Computed values

We ran HSE06@PBE on β-Lu2O7Si2 and found that its computed band gap is 6.64 eV. In experiments on it, the optical gap is 7.15 eV (10 K, exciton peak in synchrotron VUV luminescence excitation).